DFT results

CuCrO₂ (space group No. 12) by DFT-PBEsol -> volume 10.5 Å³ per atom [lab value: CuCrO2 (R-3m): volume = 10.91 Å³/atom (diffraction)]
GaAl₂As₃ (space group No. 156), +1.2% equibiaxial strain in (0001) by PET-MAD-S 1.6+D3(BJ) (machine-learned potential) -> volume 22.9 Å³ per atom
ordered KIn₁.₅Ga₁.₅ (space group No. 160) by PET-MAD-S 1.6 (machine-learned potential) -> volume 27.5 Å³ per atom
alpha-B₆O by PET-MAD-S 1.6+D3(BJ) (machine-learned potential) -> volume 7.2 Å³ per atom [lab value: volume = 7.34 Å³/atom (diffraction)]
GeC₃O₈ (space group No. 5), uniaxial [100] strain of +2% by DFT-PBEsol -> volume 9.0 Å³ per atom
GeSi₃C (space group No. 160), +1.2% equibiaxial strain in (0001) by MACE-MPA-0 (machine-learned potential) -> volume 17.0 Å³ per atom
AlInMnNi (space group P4/mmm), +2% biaxial strain in the (001) plane by DFT (LDA) -> volume 13.6 Å³ per atom
AlPN2 (space group R3m) by MACE-MPA-0 (machine-learned potential) -> volume 10.8 Å³ per atom